compound; space group; case; measured; functional; remark; result
In2GaSb3; P3m1; +1% biaxial strain in the (0001) plane; -; DFT-PBEsol; -; strain normal to the (0001) plane -0.614 %
Sc2AlN3; Immm; +1% biaxial strain in the (001) plane; -; DFT-PBE; doubtful; mean electron mass 0.31 m_e
zinc blende Si0.5Ge0.5; -; -0.75% biaxial strain in the (001) plane; Si0.5Ge0.5 (diamond-type random alloy, Fd-3m): highest zone-centre phonon = 490 cm⁻¹ (film, 300 K, Raman scattering); SevenNet-0 (machine-learned potential); without LO-TO splitting; top optical phonon 333 cm-1
VWSe2Te2; P-6m2; -; -; rev-vdW-DF2; -; largest spin moment on one atom 0.791 μB
GeBi3SbS7; P3m1; -; -; DFT (LDA); doubtful: it includes the strain energy of another functional's geometry; energy of formation -0.39 eV/atom
Sr2LaTaP4; C2/m; -; -; MACE-MPA-0 (machine-learned potential); -; bulk modulus 65 GPa
CdMg3S2Te2; Cmm2; -; -; DFT-r2SCAN; -; hole mass (harmonic mean over directions) 0.503 m_e
ordered Cd0.25Zn0.75S; P3m1; -; Cd0.25Zn0.75S (alloy, P63mc): band gap = 3.2 eV (film, optical absorption); WC; -; computed smallest direct gap 1.683 eV
WTaTe4; P-6m2; -; -; rev-vdW-DF2; -; density of states within about 0.2 eV of the Fermi level 0.554 states/eV per atom
HgInGaTe4; I-4; +2.25% biaxial strain in the (001) plane, other dimensions held; -; DFT-r2SCAN; -; computed smallest direct gap 0.959 eV
cassiterite (SnO2); -; -1% biaxial strain in the (001) plane; -; DFT-PBE; -; lowest optical phonon at the zone centre (negative if imaginary) 100.7 cm⁻¹
Sn; P63/mmc; -; Sn (body-centred tetragonal, I41/amd): density = 7.28 g/cm³; DFT-PBEsol; -; "density 5.657 g/cm³; mean distance to the nearest neighbour 2.824 Å; lattice constant a 4.618 Å; lattice constant c 15.09 Å; mean distance from the Sn site to its 4 nearest neighbours 2.829 Å"
Sn2GeSi3N8; Pm; +1.2% uniaxial strain along [001]; -; DFT-r2SCAN; -; longest distance from N to its first shell of neighbours 2.023 Å
GeSiO4; Cmmm; on the lattice of HfSiO4; -; HSE06@PBE; -; computed smallest direct gap 2.460 eV
ordered In0.5Al0.5Sb; R3m; +2.25% shear strain between [11-20] and [0001]; -; PET-OMat-S (machine-learned potential); -; lowest optical phonon at the zone centre (negative if imaginary) 35.71 cm⁻¹
AuInSn; Cm; +3% biaxial strain in the (001) plane; -; DFT-PBEsol; -; "density of states within about 0.2 eV of the Fermi level 0.336 states/eV per atom; energy relative to the unstrained cell 12.65 meV/atom; mean in-plane stress, positive in tension 2.707 GPa"
GeSc2SeTe3; Imm2; -; -; DFT-r2SCAN; doubtful; longest distance from Ge to its first shell of neighbours 3.111 Å
VMoSi2; Pmmm; -; -; DFT-PBEsol; -; volume 13.4 Å³/atom
CsAu3Se2; P-3m1; on the lattice of RbAu3Se2; -; MACE-MPA-0 (machine-learned potential); -; "elastic constant C44 9.99 GPa; Poisson's ratio (Hill average) 0.301; longitudinal speed of sound in a polycrystal 1.558 km/s; transverse speed of sound in a polycrystal 0.832 km/s; elastic Debye temperature 87.43 K"
ScAlO3; R3; R3 order with 50% unlike pairs; -; DFT-PBE; doubtful: it includes the strain energy of another functional's geometry; energy of formation -3.20 eV/atom
Ga3P2As; Imm2; -; -; GFN1-xTB (tight binding); -; "shear modulus (Hill average) 35.71 GPa; Young's modulus (Hill average) 90.51 GPa; Poisson's ratio (Hill average) 0.267; Vickers hardness (empirical estimate) 5.392 GPa; longitudinal speed of sound in a polycrystal 5.188 km/s; transverse speed of sound in a polycrystal 2.923 km/s"
hexagonal TiB2; -; -2% biaxial strain in the (11-20) plane; -; DFT-PBEsol; -; strain normal to the (11-20) plane 0.554 %
defect chalcopyrite HgGa2Se4; -; +2% biaxial strain in the (001) plane, other dimensions held; -; DFT-r2SCAN; -; "hole mass (harmonic mean over directions) 0.326 m_e; energy relative to the unstrained cell 4.591 meV/atom; mean in-plane stress, positive in tension 1.457 GPa"
InPb2NbO6; P4/mmm; -; -; DFT-PBEsol; -; energy of formation -1.81 eV/atom